How well do first-principles methods describe CsTiP2S8 (Cc)?

Volume
- expt.: 26.80 Å³/atom (220 K, diffraction)
- calculated, r2SCAN+rVV10: 26.82 Å³/atom